{"compound": "Li₄GaSbO₆", "space_group": "C2, #5", "method": "DFT (r2SCAN)", "E_form [eV atom⁻¹]": -2.1}
{"compound": "Cs₃Sb₇ (cesium antimonide)", "space_group": "R3m, #160", "method": "r2SCAN+rVV10", "ρ [g/cm3]": 4.23, "energy relative to competing phases [meV/atom]": 108, "cohesive energy (E_coh) [eV atom⁻¹]": 2.49}
{"compound": "AgBiCdSe₃ (silver bismuth cadmium selenide)", "space_group": "Cmcm, #63", "method": "DFT (r2SCAN)", "ρ [g/cm3]": 7.53, "energy relative to competing phases [meV/atom]": 59, "cohesive energy (E_coh) [eV atom⁻¹]": 2.71}
{"compound": "CsAg₂I₃ (cesium silver iodide)", "space_group": "Cmcm, #63", "method": "r2SCAN+rVV10", "shear modulus of elasticity [GPa]": 6, "Young's modulus (Y) [GPa]": 15}
{"compound": "NaSnN (sodium tin nitride)", "space_group": "P6₃mc, #186", "lab value": "volume 17.44 Å³/atom (220 K, diffraction)", "method": "r2SCAN+rVV10", "volume [Å3/atom]": 17}
{"compound": "ReO₃ (rhenium oxide)", "space_group": "P6₃22, #182", "lab value": "ReO3 (Pm-3m): volume 13.02 Å³/atom (diffraction)", "method": "DFT (PBE)", "volume [Å3/atom]": 12}
{"compound": "CoNi₂Be₅ intermetallic", "space_group": "P4/mmm, #123", "method": "DFT (r2SCAN)", "shear modulus of elasticity [GPa]": 131, "Young's modulus (Y) [GPa]": 316}
{"compound": "NaMn₂Br₆ (sodium manganese bromide)", "space_group": "C2, #5", "method": "DFT (r2SCAN)", "magnetization M [μB/atom]": 1.0}